crystal & symmetry & system & experiment & method & calculated band gap Eg [eV] \\
\hline
orthorhombic LiLaSn2 & Cmcm & - & - & HSE03 & 0.00 \\
Co & - & slab model of the (0001) surface, thickness ≈ 10 Å, Fe substituted for the outermost Co & - & PBEsol+DMFT & 0.00 \\
CsKC2 & Pnma & (010) surface, 14.6 Å film & - & DFT (r2SCAN) & 3.06 \\
VW8Mo4 & R-3m & - & - & optPBE-vdW & 0.00 \\
tetragonal Pt & I4/mmm & (110) surface, 7.1-Å-thick slab & bulk Pt (Fm-3m): band gap 0 eV (a metal, no gap) & hybrid DFT (HSE06) & 0.00 \\
hexagonal La6IrSn2 & P-62m & - & - & HISS & 0.00 \\
cubic Sn3CdS4 & Pm-3m & - & - & LAK & 0.00 \\
tetragonal ZrIn2 & I41/amd & - & - & DFT (r2SCAN) & 0.00 \\